Simulation summary

At the PBE level, GdCdCrS4 (gadolinium cadmium chromium sulfide) in Imma shows a volume per atom of 22.8 Å3/atom.
At the r2SCAN level, Ca3C2O5(SO4)2 in P2 shows a net magnetization of 0.00 μB per atom.
According to PBE, AgSbCl6 in R-3 has a ρ of 3.29 g cm⁻³, an energy relative to the most stable decomposition products of -2 meV atom⁻¹ and an atomisation energy per atom of 2.37 eV/atom.
At the r2SCAN level, YMgAl4 in P63mc shows a bulk elastic modulus of 77 GPa.
At the HSE06 level, Cs2Ba2U2O9 (cesium barium uranium oxide) in P-3m1 shows a calculated E_gap of 3.70 eV.
At the r2SCAN level, cubic SrTaO3 shows a volume per atom of 13.1 Å3/atom.
According to r2SCAN, Y2Cu4P5 (yttrium copper phosphide) in I4/mmm has a net magnetization of 0.00 μB per atom.
According to PBEsol+DMFT at 600 K with U = 6.4 eV, VBr3 (vanadium bromide) in P-1 (u: 6.4, double counting: following, kelvin: 600) has a DMFT magnetic-ion character of the band-edge states (lesser of the two edge values, 0 if there is no gap or a broad band defines it) of 81 %.
At the r2SCAN+rVV10 level, TcBr3 in Pmmn shows a volume per atom of 27.2 Å3/atom. Experiment gives TcBr3 (Pmmn) a volume of 26.39 Å³/atom (149 K, diffraction).
According to r2SCAN+U, AlU3O6(OH)6 in R-3 has a volume per atom of 11.6 Å3/atom.
According to HSE06, Rb2AgCl4 in I4/mmm has an E_f of -1.35 eV/atom.
At the PBE level, CaBeSiS4 in I-4 shows a ρ of 2.30 g cm⁻³ and an atomisation energy per atom of 4.37 eV/atom.
According to PBE, WC-type NbN in P-6m2 has a ρ of 8.11 g cm⁻³, an atomisation energy per atom of 7.27 eV/atom and a DOS(EF) of 0.11 per eV per atom. When NbN (fcc, Fm-3m) is measured, the density is 8.47 g/cm³. When NbN (phase not stated) is measured, the cohesive energy is 7.51 eV per atom.
According to r2SCAN, intermetallic YNi2 in P6/mmm has a bulk elastic modulus of 112 GPa.
According to r2SCAN, ordered Ba1.5Ca0.5SiO4 in P-3m1 has a volume per atom of 15.3 Å3/atom.
According to r2SCAN0, BeSiO3 in Pbcm has a volume per atom of 10.3 Å3/atom.